Simulation summary

r²SCAN+rVV10 gives TlNiBr3 (P63/mmc) a mean atomic volume of 26.3 Å³/atom.
DFT-HSE06 gives BiTaO4 (Cmc21) a mean atomic volume of 14.0 Å³/atom. Experiment gives BiTaO4 (Pnna) a volume of 13.72 Å³/atom (diffraction).
r²SCAN+U predicts that Ti7O9 (C2/m) has a mean atomic volume of 10.9 Å³/atom.
DFT-PBE predicts that FeSnF5 (P-1) has a mean atomic volume of 16.7 Å³/atom.
r²SCAN+U predicts that K3CrO4 (I-42m) has a mean atomic volume of 18.2 Å³/atom.
DFT-r2SCAN predicts that Be2BPN4 (I-4) has a mean atomic volume of 7.2 Å³/atom.
DFT-PBE predicts that NaCd4As3 (R-3m) has a mean atomic volume of 25.4 Å³/atom. Measurements on NaCd4As3 (R-3m) find a volume of 24.12 Å³/atom (200 K, diffraction).
DFT-r2SCAN predicts that Ta2Co3Si (P63/mmc) has a mean atomic volume of 12.5 Å³/atom.
r²SCAN+rVV10 predicts that CoMnPN3 (Cc) has a mean atomic volume of 10.2 Å³/atom.
DFT-r2SCAN predicts that ZrTi2AlSi (I4/mmm) has a mean atomic volume of 17.1 Å³/atom.
optB86b-vdW predicts that SrRe2O8 (I4/m) has a mean atomic volume of 20.4 Å³/atom.
HSE06+D3 predicts that Cs5(O2)F5 (C2/m) has a mean atomic volume of 26.4 Å³/atom.